Computed values

We ran WC on BaTiO3 [Amm2] and found that its computed width of the largest electronic gap close to E_F is 2.246 eV and its computed E_LUMO − E_HOMO is 2.246 eV. When BaTiO3 (P4mm) is measured, the band gap is 3.2 eV (undoped). We ran HSE06+D3(BJ) on a platinum atom occupying an indium lattice site in trigonal InSiTe3 [P-31m] (on 1 of 6 sublattice sites) and found that its computed width of the largest electronic gap close to E_F is 0.905 eV and its computed E_LUMO − E_HOMO is 0.000 eV. When the neutral selenium vacancy (next to 2 Cd and 2 Mg) in monoclinic MgCd2SeTe2 [Cm] (36-atom supercell) is calculated with HSE12, the computed width of the largest electronic gap close to E_F is 2.124 eV and the computed E_LUMO − E_HOMO is 2.124 eV. When the neutral phosphorus vacancy (site 1 of 4) in orthorhombic Al4P3As [Amm2] (32-atom supercell) is calculated with OFR2 (remark: doubtful), the computed width of the largest electronic gap close to E_F is 0.664 eV. When orthorhombic In5AlP6 [Pmm2] is calculated with HSE06, the computed width of the largest electronic gap close to E_F is 1.745 eV and the computed E_LUMO − E_HOMO is 1.745 eV. When rhombohedral Mg5ZnO6 [R32] is calculated with r2SCAN-L, the computed width of the largest electronic gap close to E_F is 3.071 eV and the computed E_LUMO − E_HOMO is 3.071 eV. When the neutral phosphorus vacancy (site 2 of 2) in monoclinic Ga3Al2P2As3 [Cm] (30-atom supercell) is calculated with LDA, the computed width of the largest electronic gap close to E_F is 0.435 eV and the computed E_LUMO − E_HOMO is 0.000 eV. We ran DD-RSH-CAM on Ge substituting for Ti in ramsdellite TiO2 [Pnma] (1 in 8) and found that its computed width of the largest electronic gap close to E_F is 5.268 eV and its computed E_LUMO − E_HOMO is 5.268 eV. Experimentally, undoped TiO2 (I41/amd) has a band gap of 3.4 eV. We ran HSE06 on a calcium atom occupying a rubidium lattice site in triclinic RbICl [P-1] (on 1 of 10 sublattice sites) (remark: doubtful) and found that its computed width of the largest electronic gap close to E_F is 1.569 eV. We ran B3LYP on trigonal WMoS3Se [P-3m1] and found that its computed width of the largest electronic gap close to E_F is 1.524 eV and its computed E_LUMO − E_HOMO is 1.524 eV. When an arsenic atom occupying a tellurium lattice site in cubic Hg3Te2Cl2 [I213] (on 1 of 8 sublattice sites) is calculated with DD-RSH-CAM (remark: doubtful), the computed width of the largest electronic gap close to E_F is 1.525 eV. In the lab, undoped Hg3Te2Cl2 (I213) shows a band gap of 3.0 eV. When a phosphorus atom occupying a selenium lattice site (site 1 of 2) in monoclinic Tl2Hg3Se4 [C2/c] (on 1 of 16 sublattice sites) is calculated with HSE06, the computed width of the largest electronic gap close to E_F is 1.609 eV and the computed E_LUMO − E_HOMO is 0.000 eV. Measurements on undoped Tl2Hg3Se4 (C2/c) find an optical gap of 1.57 eV (at an unstated temperature). When SnGe3Se8 [C2] is calculated with r²SCAN, the computed width of the largest electronic gap close to E_F is 1.929 eV and the computed E_LUMO − E_HOMO is 1.929 eV. We ran r2SCAN+D3(BJ)-ATM on orthorhombic Ba5P4 [Cmce] and found that its computed width of the largest electronic gap close to E_F is 1.185 eV and its computed E_LUMO − E_HOMO is 1.185 eV. When a tin atom occupying a bismuth lattice site (site 3 of 3) in monoclinic BiTeO4 [C2] (on 1 of 4 sublattice sites) is calculated with HSE06 (remark: doubtful), the computed width of the largest electronic gap close to E_F is 1.392 eV. We ran r2SCANh on a tungsten atom occupying a gadolinium lattice site in M-type GdTaO4 [C2/c] (on 1 of 4 sublattice sites) and found that its computed width of the largest electronic gap close to E_F is 3.181 eV, its computed E_LUMO − E_HOMO is 1.704 eV, its cell spin magnetic moment is 24 μB and its largest local magnetic moment (spin contribution) is 6.941 μB. When a bismuth atom occupying a tin lattice site in monoclinic SnGe2Si9 [Cm] (on 1 of 4 sublattice sites) is calculated with HSE06 (remark: doubtful: the k-mesh, or the interpolation on it, may be too coarse), the computed width of the largest electronic gap close to E_F is 0.812 eV. We ran DD-PBE0+SOC on a neutral Zn-on-Hg antisite in MgHgZn2Te4 [P3m1] (32-atom cell) and found that its computed width of the largest electronic gap close to E_F is 1.107 eV and its computed E_LUMO − E_HOMO is 1.107 eV. We ran HSE06 on Fe3Al2Si3 [P-1] and found that its computed width of the largest electronic gap close to E_F is 0.996 eV and its computed E_LUMO − E_HOMO is 0.996 eV. Experimentally, Fe3Al2Si3 (P-1) has a band gap of 0.18 eV (polycrystal, Arrhenius plot of resistivity). When a selenium atom occupying an oxygen lattice site (site 1 of 5) in triclinic Li4MoO5 [P-1] (on 1 of 20 sublattice sites) is calculated with HISS, the computed width of the largest electronic gap close to E_F is 3.001 eV and the computed E_LUMO − E_HOMO is 3.001 eV. We ran HSE06 on an aluminum atom occupying a zinc lattice site (site 1 of 2) in rhombohedral CaZn2TeO6 [R3] (on 1 of 8 sublattice sites) and found that its computed width of the largest electronic gap close to E_F is 3.362 eV and its computed E_LUMO − E_HOMO is 0.000 eV. We ran HSE06 on a tin atom occupying an antimony lattice site (site 1 of 4) in monoclinic Ga5Al3As4Sb4 [Cm] (on 1 of 8 sublattice sites) and found that its computed width of the largest electronic gap close to E_F is 0.276 eV and its computed E_LUMO − E_HOMO is 0.000 eV. When monoclinic InTe [C2/m] is calculated with TASK, the computed width of the largest electronic gap close to E_F is 1.666 eV and the computed E_LUMO − E_HOMO is 1.666 eV. Measurements on InTe (tetragonal TlSe-type, I4/mcm) find a band gap of 0.4 eV (77 K, scanning tunnelling spectroscopy). We ran mBEEF on a cobalt atom occupying a copper lattice site in orthorhombic CuC2N3 [Cmcm] (on 1 of 8 sublattice sites) and found that its computed width of the largest electronic gap close to E_F is 1.374 eV and its computed E_LUMO − E_HOMO is 1.374 eV.